Calculations on a (110)-oriented RuNiAl$_{2}$ surface in P4/mmm (8.5 Å thick layer) with LDA yield a density of states within about 0.2 eV of the Fermi level of 0.547 states/eV per atom.

With PBE0, we obtain for MgZrTiO$_{5}$ in Amm2 a calculated widest gap near the Fermi level of 5.430 eV and a calculated gap between filled and empty levels of 5.430 eV.

With PBEsol, we obtain for a (11$\bar{2}$0)-oriented ordered CdSe$_{0.5}$Te$_{0.5}$ surface in P3m1 (6.7 Å thick layer) a mean distance to the nearest neighbour of 2.640 Å, a distance between the film's outermost nuclei of 5.005 Å and a shortest distance between two atoms of 2.570 Å.

With PBEsol, we obtain for a 2D sheet of MoSSe in P$\bar{3}$m1 (2-layer stack) an electron affinity of 3.78 eV.

Calculations on SnZnSe$_{2}$ in R3m with PBE+D3(BJ) yield a formation energy of -0.40 eV per atom.

Calculations on the (010) surface of Bi4AsTe4I in C2/m (6.5 Å film) with LDA yield an electron affinity of 5.08 eV.

Calculations on a (010)-oriented NbW surface in Cmmm (9.0 Å thick layer) with r²SCAN yield a work function of 4.70 eV.

With PBEsol, we obtain for a (11$\bar{2}$0)-oriented Ba$_{2}$Li$_{2}$CS surface in P$\bar{6}$m2 (6.2 Å thick layer) an ionization potential of 2.46 eV.

With PBE, we obtain for MgZn$_{2}$SiO$_{5}$ in P4/nmm a mean electron effective mass of 0.30 electron masses.

Calculations on ordered Sc$_{0.6}$Al$_{0.1}$In$_{0.3}$N in Pm with PBEsol (remark: doubtful) yield a mean electron effective mass of 0.61 electron masses.

Calculations on Ru$_{2}$Ir in Immm with RPBE (remark: doubtful: it includes the strain energy of another functional's geometry) yield a formation energy of 0.01 eV per atom.

Calculations on VSnS2Se2 in C2/m with PBE+D3(BJ) yield a net magnetic moment of 0.13 μB per atom.

With PBEsol, we obtain for a Sn substitutional on Ta (SnTa) (site 1 of 2) in LiAgTa$_{2}$O$_{6}$ in R3 (site fraction 1/8) a net spin moment of the cell of 1 μB and a largest spin moment on one atom of 0.154 μB.

With PBEsol, we obtain for Ag3AsO4 in P-43n a density of 6.786 g/cm³, a mean distance to the nearest neighbour of 1.959 Å, a lattice constant a of 6.094 Å and a mean distance from As to its 4 nearest neighbours of 1.731 Å. Experiment gives it a density of 6.657 g/cm³ (298 K) and a = 6.132 Å (H2_1, 90 K, diffraction).

Calculations on a 2D sheet of Sc$_{2}$Ge$_{2}$S$_{5}$ in P$\bar{3}$m1 (number of layers: 1) with LDA yield a mean electron effective mass of 0.25 electron masses.

Calculations on a neutral O monovacancy (VO) (next to 2 Ti) in BaTiO$_{3}$ in Pm ((001) biaxial strain ε = -1%, 30-atom cell, relative to the pure elements) with MACE-MPA-0 (machine-learned potential) yield a formation energy of 5.28 eV.

With HSE06@PBE, we obtain for the (11-20) surface of Cd2MgSeTe2 in P3m1 (6.8 Å film) a calculated smallest direct gap of 2.349 eV.

With LDA, we obtain for a (010)-oriented ordered W$_{0.5}$Mo$_{0.5}$ surface in Cmmm (11.1 Å thick layer) a density of states within about 0.2 eV of the Fermi level of 0.799 states/eV per atom.

Calculations on the (001) surface of CrB-type CaSi in Cmcm (15.6 Å film) with PBEsol yield a density of states within about 0.2 eV of the Fermi level of 0.276 states/eV per atom.

Calculations on a 2D sheet of Sb$_{2}$Te$_{3}$ (in-plane strain ε$_{xx}$ = ε$_{yy}$ = -0.5%) with LDA yield an electron affinity of 4.36 eV.

With r²SCAN, we obtain for LiNbO$_{3}$ in C2/m a volume of 11.9 Å³ per atom. In experiments on LiNbO3 (R3c), the volume is 10.55 Å³/atom (diffraction).

Calculations on a (11$\bar{2}$0)-oriented Al$_{2}$NP surface in P3m1 (3.4 Å thick layer) with LDA yield a mean distance to the nearest neighbour of 1.900 Å, a distance between the film's outermost nuclei of 2.758 Å and a shortest distance between two atoms of 1.771 Å.

With PBEsol, we obtain for CSi$_{3}$ in P$\bar{4}$m2 a density of states within about 0.4 eV of the Fermi level of 0.137 states/eV per atom.

Calculations on B substituting for Si (site 2 of 3) in wollastonite (CaSiO3) in P-1 (1 in 6) with PBEsol yield a net spin moment of the cell of 1 μB and a largest spin moment on one atom of 0.416 μB.